Simulation summary

With hybrid DFT (HSE06), we obtain for monoclinic In2N4ScY (Pm) a mean Sc-site bond distance (CN = 4) of 2.105 Å.
With DFT (PBEsol), we obtain for tetragonal Al3CaPt (I4mm) a lowest zone-center optical phonon frequency (negative if imaginary) of 110.3 cm^-1, a basal-plane resistivity due to electron-phonon scattering at 300 K of 12.61 μΩ·cm, a phonon-limited electrical resistivity ρc at 300 K of 12.37 μΩ·cm, an e-ph coupling constant of 0.376 and an average distance an electron travels between collisions at 300 K of 9.846 nm.
With OFR2, we obtain for cubic Cu4MgSc (F-43m) an average DOS within approximately ±0.2 eV of the Fermi level of 0.514 states/eV per atom.
Calculations on cubic ordered Mg0.5Cd0.5In2O4 (F-43m) with DFT (LDA) yield a mixing enthalpy with respect to Fd-3m CdIn2O4 and Fd-3m MgIn2O4 of 7.205 meV/atom.
Calculations on MgZn3O4 (R-3m) (at 4 GPa) with DFT (r2SCAN) yield a calculated energy gap of 2.34 eV. Experimentally, MgZn3O4 (alloy, P63mc) has a band gap of 3.83 eV (film, optical absorption).
With EAM (force field), we obtain for orthorhombic Cu3Mo (Pmm2) a volume per atom of 13.5 Å³/atom.
Calculations on trigonal Bi2S6Sr (P-31m) with HISS yield a calculated minimum direct band gap of 0.984 eV.
With DFT (PBEsol), we obtain for double perovskite AlO6Sr2Ta (+3% biaxial strain in the (110) plane, other dimensions held) a strain-induced change in total energy of 26.86 meV/atom and an average in-plane stress (tensile positive) of 11.38 GPa.
Calculations on monoclinic Al3C2NTi6 (Cm) (-1.2% biaxial strain in the (010) plane) with DFT (PBEsol) yield a lowest zone-center optical phonon frequency (negative if imaginary) of 176.1 cm^-1.
Calculations on tetragonal CsF4Ga (P4/mmm) with DFT (PBEsol) yield a volume per atom of 16.2 Å³/atom.
With rVV10, we obtain for rhombohedral ordered Sn0.2Ge0.8Se0.8Te0.2 (R3m) a calculated energy gap of 0.38 eV.
Calculations on tetragonal ordered Hf1.5Zr0.25Ti0.25Pd (I4mm) with HSE03 yield an average DOS within approximately ±0.4 eV of the Fermi level of 0.587 states/eV per atom and a mixing enthalpy with respect to P4mm Hf3TiPd2 and P4mm Hf3ZrPd2 of 5.627 meV/atom.
Calculations on RbKO (R-3m) with DFT (r2SCAN) (remark: without LO-TO splitting) yield a highest optical phonon frequency at Γ of 288 cm^-1.
Calculations on cubic InMgPt (F-43m) with MS2 yield a volume per atom of 20.7 Å³/atom.
With DFT (PBEsol), we obtain for trigonal AgGa2Pd2 (P-3m1) (remark: without LO-TO splitting) a highest optical phonon frequency at Γ of 226 cm^-1.
With DFT (PBEsol), we obtain for tetragonal AgAuInPd (I-4m2) an average DOS within approximately ±0.2 eV of the Fermi level of 0.382 states/eV per atom and an average electron speed at the Fermi level of 9.016 10⁵ m/s.
Calculations on cubic AlO6Pb2Ta (Fm-3m) (at 6 GPa) with DFT (r2SCAN) (remark: without LO-TO splitting) yield a highest optical phonon frequency at Γ of 870 cm^-1.
Calculations on tetragonal BaGa2In2 (I4/mmm) (at 6 GPa) with DFT (r2SCAN) yield an a of 4.624 Å, a length of lattice vector c of 10.96 Å, a theoretical density of 7.174 g cm⁻³, an avg. NN distance rNN of 2.785 Å, a shortest Ba nearest-neighbour distance of 3.492 Å and a longest Ba bond length in the first coordination shell of 3.586 Å.
Calculations on rhombohedral Cl6CsNb (R-3m) with DFT (r2SCAN) (remark: without LO-TO splitting) yield a highest optical phonon frequency at Γ of 367 cm^-1.
With DFT (r2SCAN), we obtain for triclinic GeO3Zn (P-1) (on the lattice of ZnTiO3) (remark: without LO-TO splitting) a highest optical phonon frequency at Γ of 812 cm^-1.
With DFT (r2SCAN), we obtain for GeSi6C (P3m1) (+1.5% biaxial strain in the (0001) plane) an average DOS within approximately ±0.2 eV of the Fermi level of 0.055 states/eV per atom, a strain-induced change in total energy of 5.671 meV/atom and an average in-plane stress (tensile positive) of 3.304 GPa.
Calculations on tetragonal NiTa (P4/nmm) with DFT (r2SCAN) yield a lowest zone-center optical phonon frequency (negative if imaginary) of 142.1 cm^-1.
With PET-OMat-S (machine-learned potential), we obtain for MnMoF6 (R-3) a Hill shear modulus of 12.31 GPa, a Hill Young's modulus EH of 28.50 GPa, a single-crystal elastic constant C11 of 30.28 GPa, a single-crystal elastic constant C12 of -7.25 GPa, a single-crystal elastic constant C13 of 14.86 GPa and a single-crystal elastic constant C33 of 44.23 GPa.
With DFT (PBEsol), we obtain for W2GeC (P63/mmc) an average DOS within approximately ±0.2 eV of the Fermi level of 0.500 states/eV per atom, a Hill shear modulus of 85.27 GPa, a Hill Young's modulus EH of 229.9 GPa, a single-crystal elastic constant C11 of 336.8 GPa, a single-crystal elastic constant C12 of 178.2 GPa and a single-crystal elastic constant C13 of 223.8 GPa.